Simulation summary

In4AlP4Sb (R3m), -1% uniaxial strain along [0001]
functional: mBEEF
atomic volume: 26 Å^3/atom

germanium-IV
functional: GFN1-xTB (tight binding)
atomic volume: 23 Å^3/atom
measured: Ge (Fd-3m): volume = 22.64 Å³/atom (298 K, diffraction)

CI4 (Fdd2)
functional: r2SCAN+D3(BJ)
atomic volume: 39 Å^3/atom

Ru$_4$Hf$_3$N$_7$ (No. 12)
functional: DFT (PBEsol)
atomic volume: 10 Å^3/atom

ordered LaP$_{0.8}$Sb$_{0.2}$ (No. 12)
functional: PET-OMat-S (machine-learned potential)
atomic volume: 29 Å^3/atom

SnCdPb$_2$Te$_4$ (No. 160)
functional: PET-MAD-S 1.6 (machine-learned potential)
atomic volume: 33 Å^3/atom

Li2HgSnS2Se2 (Fmm2)
functional: HSE06 hybrid DFT
atomic volume: 24 Å^3/atom

C2N2Te3 (Pnma), at 0.5 GPa
functional: r2SCAN+rVV10
atomic volume: 24 Å^3/atom

In2S3 (R-3m)
functional: PET-MAD-S 1.6+D3(BJ) (machine-learned potential)
atomic volume: 24 Å^3/atom
measured: In2S3 (R-3c): volume = 21.83 Å³/atom (diffraction)

GaFeZr (No. 189)
functional: DFT (PBEsol)
atomic volume: 15 Å^3/atom

tetragonal strontium tin oxide, -3.6% strain applied along the [110] axis
functional: MACE-MPA-0 (machine-learned potential)
atomic volume: 13 Å^3/atom
measured: unstrained SrSnO3 (Pnma): volume = 13.13 Å³/atom (diffraction)

Ni$_4$Ru$_2$WNbSi$_{10}$ (No. 5), P = 1.5 GPa
functional: DFT (PBEsol)
atomic volume: 14 Å^3/atom

C$_2$H$_2$N$_6$O$_4$ (No. 14), P = 6 GPa
functional: DFT-LDA
atomic volume: 8 Å^3/atom
measured: C2H2N6O4 (P21/c) at ambient pressure: volume = 11.47 Å³/atom (293 K, diffraction)

ordered AlGaS$_{0.5}$Se$_{2.5}$ (No. 8)
functional: PET-MAD-S 1.6+D3(BJ) (machine-learned potential)
atomic volume: 22 Å^3/atom

C$_8$H$_6$I$_4$ (No. 2)
functional: DFT-LDA
atomic volume: 16 Å^3/atom

NpSi (P21/m), +4.5% biaxial strain in the (100) plane
functional: DFT (PBEsol)
remark: doubtful: this method may have relaxed the cell to another structure than the given one
atomic volume: 20 Å^3/atom
measured: unstrained NpSi (Pnma): volume = 21.18 Å³/atom (diffraction)

AgMnTiSe4 (Imma)
functional: DFT (PBEsol)
atomic volume: 21 Å^3/atom

Mg5CuNi2O8 (P4/mmm)
functional: DFT (PBEsol)
remark: doubtful
atomic volume: 9 Å^3/atom

MoRu$_2$TiN$_4$ (No. 164)
functional: PET-MAD-S 1.6 (machine-learned potential)
atomic volume: 10 Å^3/atom

Sc2MoO6 (I-42m)
functional: PET-OMat-S (machine-learned potential)
atomic volume: 12 Å^3/atom

NbZr$_4$N$_4$ (No. 87)
functional: DFT (PBEsol)
atomic volume: 13 Å^3/atom

HfNi4Li (F-43m)
functional: DFT (PBEsol)
atomic volume: 12 Å^3/atom

V2N (P42/mnm)
functional: r2SCAN meta-GGA
atomic volume: 11 Å^3/atom

NiRu$_2$Ti (No. 119)
functional: DFT (PBEsol)
atomic volume: 13 Å^3/atom

SnZnCu$_2$Se$_2$Te$_2$ (No. 1), P1 ordering, 67% unlike pairs
functional: PET-OMat-S (machine-learned potential)
atomic volume: 27 Å^3/atom

NbRuCu (I4mm)
functional: DFT (PBEsol)
atomic volume: 14 Å^3/atom

CoTa$_2$ (No. 140), +3% strain applied along the [110] axis
functional: PET-OMAD-S (machine-learned potential)
atomic volume: 15 Å^3/atom
measured: unstrained CoTa2 (I4/mcm): volume = 15.49 Å³/atom (diffraction)

Ga4Te2SeS (Pm), +1% uniaxial strain along [010]
functional: r2SCAN+D3(BJ)
atomic volume: 27 Å^3/atom

SbNbO$_4$ (No. 15)
functional: r2SCAN meta-GGA
atomic volume: 13 Å^3/atom
measured: SbNbO4 (Pna21): volume = 13.47 Å³/atom (diffraction)

Pb$_3$Sn$_5$Si$_2$ (No. 44), biaxially strained by -1.5% in the (010) plane
functional: SevenNet-0 (machine-learned potential)
remark: doubtful: it relaxed to a cell whose proportions differ from the given one's by over 8%
atomic volume: 35 Å^3/atom

C14 TaCo2 (P63/mmc), +1.2% biaxial strain in the (10-10) plane
functional: r2SCAN meta-GGA
atomic volume: 13 Å^3/atom
measured: unstrained TaCo2 (Fd-3m): volume = 12.59 Å³/atom (diffraction)

ordered CdSnAs$_{0.5}$Sb$_{1.5}$ (No. 5), biaxially strained by -0.75% in the (100) plane
functional: SG4
atomic volume: 32 Å^3/atom